Compound	Space group	System	Functional	Result	measured
Ti4NbN5	I4/mmm	-	MACE-MPA-0 (machine-learned potential)	lowest optical phonon at the zone centre (negative if imaginary) 88.71 cm⁻¹	-
orthorhombic LuNb2ScSi2	Ima2, no. 46	-	DFT (r2SCAN)	density of states within about 0.4 eV of the Fermi level 0.679 states/eV per atom	-
orthorhombic AgIn2Sb	Amm2, no. 38	-	OFR2	mean Fermi velocity 5.804 10⁵ m/s	-
monoclinic Se4SnW	Cm, no. 8	-	rVV10	energy of formation -0.16 eV/atom	-
orthorhombic AgCd2GaS4	Pmn21, no. 31	under biaxial strain of -4.5% in the (001) plane, other dimensions fixed	DFT (r2SCAN)	mean distance to the nearest neighbour 2.317 Å; shortest distance from S to its first shell of neighbours 2.232 Å; longest distance from S to its first shell of neighbours 2.494 Å	-
rhombohedral graphite (C)	-	-	r²SCAN+rVV10	volume 8.7 Å³/atom	volume 8.74 Å³/atom (diffraction)
cubic MgNi4Zr	F-43m, no. 216	-	BEEF-vdW	energy of formation -0.41 eV/atom	-
orthorhombic Cd2MgTe3	Imm2, no. 44	-	PET-MAD-S 1.6 (machine-learned potential)	volume 34.6 Å³/atom	-